DFT results

| Compound | Symmetry | Case | Functional | Result | observed |
|---|---|---|---|---|---|
| GaAl3N2P2 | Cm | - | hybrid DFT (HSE06) | calculated smallest valence-to-conduction band gap at the same k-point 0.212 eV | - |
| chalcopyrite AgAlSe₂ | I-42d, tetragonal | point defect P_Se, 1/16 substitution | hybrid DFT (HSE06) | calculated maximum bandgap in the neighbourhood of the Fermi energy 1.291 eV; calculated energy gap between occupied and unoccupied states 0.943 eV; total magnetic moment per cell 1 μB; largest local spin magnetic moment μ_spin 0.342 μB | undoped AgAlSe2 (I-42d): band gap 2.55 eV |